Computed values

PbBaBO3Br (P3) ((0001)-plane biaxial strain: -1.2%) was studied in r2SCAN, where its static dielectric constant equals 9.0.
As measured, CrSi2 (P6222) has a highest zone-centre phonon of 456 cm⁻¹ (the highest Raman-active mode, at 295 K, by Raman spectroscopy, on a single crystal). Within r2SCAN, C40 chromium disilicide (+3% uniaxial deformation along [11-20]) (remark: without LO-TO splitting) is found to have a highest optical phonon frequency at Γ of 490 cm^-1.
Al3InP2Sb2 (P-4m2) was studied in HSE06, where its V/N equals 26.0 Å³ per atom.
Experimentally, AgScO2 (R-3m) at ambient pressure has an optical gap of 3.8 eV (powder, diffuse reflectance). AgScO2 (P63/mmc) (P = 12 GPa) was studied in mTASK, where its calculated bandgap equals 3.09 eV.
Sn5Ge4Si (R3m) was studied in MACE-MPA-0 (machine-learned potential), where its bulk elastic modulus equals 51 GPa.
Within PET-OMat-S (machine-learned potential), Ni2PdCo (R3m) (+2.4% biaxial strain in (0001), no Poisson relaxation) is found to have a strain-induced change in total energy of 18.31 meV/atom and a mean biaxial stress (tension positive) of 9.421 GPa.
Within LDA, Rh3Cu (I4/mmm) is found to have a V/N of 12.8 Å³ per atom.
Within r2SCAN, VTa5CN2 (P3m1) is found to have a basal-plane resistivity due to electron-phonon scattering at room temperature of 39.99 micro-ohm cm, a phonon contribution to the c-axis resistivity at room temperature of 46.58 micro-ohm cm, an electron-phonon mass enhancement parameter λ of 0.671 and an electron mean free path at room temperature of 3.309 nm.
TaTiW2 (Fm-3m) was studied in PET-OMAD-S (machine-learned potential) (remark: without LO-TO splitting), where its highest optical phonon frequency at Γ equals 258 cm^-1.
Within MACE-MPA-0 (machine-learned potential), PtNiMo2Ti8 (I4/mmm) is found to have a ΔHf of -0.28 eV per atom.
NbTaPbO6 (Cm) was studied in r2SCAN, where its static dielectric constant equals 26.9.
Within r2SCAN, Zn2Hg2CdSe5 (I-4m2) ((001)-plane biaxial strain: -2%) (remark: without LO-TO splitting) is found to have a highest optical phonon frequency at Γ of 222 cm^-1.
AgBa2NaBr6 (R3) was studied in rev-vdW-DF2 (remark: doubtful: it relaxed to a cell whose proportions differ from the given one's by over 8%), where its harmonic average of the effective mass of holes over crystal directions equals 2.831 m0.
Mg3Ga (Pm-3m) was studied in PBEsol, where its lowest optical phonon frequency at Γ (imaginary shown as negative) equals 132.8 cm^-1, its electron-phonon mass enhancement parameter λ equals 0.476 and its electron mean free path at room temperature equals 12.00 nm.
Al2In3N4Sb (R3m) was studied in PET-MAD-S 1.6 (machine-learned potential), where its ΔHf equals -0.45 eV per atom.
BaTeF6 (C2/m) was studied in PBEsol+D3(BJ) (remark: doubtful: it includes the strain energy of another functional's geometry), where its ΔHf equals -2.77 eV per atom.
GaPtTiSc (P4mm) was studied in HSE06, where its ΔHf equals -0.83 eV per atom.
CaAl2P2 (R-3m) was studied in r2SCAN, where its D_calc equals 2.425 g/cc, its mean nearest-neighbour distance equals 2.527 Å, its cell length a equals 3.840 Å, its cell length c equals 25.09 Å and its average of the 3 shortest interatomic distances from the P site equals 2.429 Å.
Ca2Ag8ZnHg (P-6m2) was studied in r2SCAN, where its lowest optical phonon frequency at Γ (imaginary shown as negative) equals 34.10 cm^-1.
Within r2SCAN, Rh5W3 (Amm2) (P = 1.5 GPa) is found to have a V/N of 14.3 Å³ per atom.
NiAs-type palladium monotelluride (+1% biaxial strain in (0001), no Poisson relaxation) was studied in PET-OMat-S (machine-learned potential), where its strain-induced change in total energy equals 2.882 meV/atom and its mean biaxial stress (tension positive) equals 2.058 GPa.
BaTl2As2 (R-3m) was studied in PBEsol, where its ΔHf equals -0.42 eV per atom.
PtW2 (I4/mcm) (lattice parameters set to W2Co values) was studied in HSE06, where its lowest optical phonon frequency at Γ (imaginary shown as negative) equals 98.94 cm^-1.
Within MACE-MPA-0 (machine-learned potential), niobium disilicide (Cmcm) (+2.4% biaxial strain in (001), no Poisson relaxation) is found to have a strain-induced change in total energy of 19.05 meV/atom and a mean biaxial stress (tension positive) of 8.282 GPa.